Task: estimate the DFT-r2SCAN result for Ni4CuAl3 (space group Pmmm).
Answer: volume per atom 12 A^3/atom

Task: estimate the DFT-PBEsol result for rhombohedral Ag3Cu2NiIn2 (space group R3m) (pressure: 15 GPa).
Answer: volume per atom 14 A^3/atom

Q: What does DFT-HSE06 give for orthorhombic Zr4Ti2NbBi (space group Amm2)?
A: The volume per atom is 21 A^3/atom.

Q: What does DFT-PBEsol give for cubic LuFe2 (space group Fd-3m)?
A: The volume per atom is 14 A^3/atom.

Q: What does DFT-r2SCAN give for rhombohedral In3Al2N5 (space group R-3m)?
A: The volume per atom is 11 A^3/atom.

Q: What does MACE-MPA-0 (machine-learned potential) give for NiCu6 (space group C2/m)?
A: The volume per atom is 12 A^3/atom.

Task: estimate the PBE+U result for hexagonal Eu2ReTc3 (space group P63/mmc).
Answer: volume per atom 19 A^3/atom

Q: What does r²SCAN+rVV10 give for orthorhombic NbWTi2Te8 (space group Pmm2)?
A: The volume per atom is 27 A^3/atom.

Task: estimate the r²SCAN+D3(BJ) result for orthorhombic silver difluoride (AgF2) (space group Immm) ((010) biaxial strain, ε = +1.5%).
Answer: volume per atom 14 A^3/atom
As measured, unstrained AgF2 (Pbca) has a volume of 13.59 Å³/atom (diffraction).

Q: What does DFT-PBEsol give for monoclinic H8Fe3P2O12 (space group P21/c)?
A: The volume per atom is 9 A^3/atom.
When it is measured, the volume is 8.92 Å³/atom (4 K, diffraction).

Task: estimate the rVV10 result for trigonal TiNb3SSe7 (space group P3m1).
Answer: volume per atom 22 A^3/atom

Q: What does SCAN+rVV10 give for monoclinic PdAgF4 (space group C2/m)?
A: The volume per atom is 14 A^3/atom.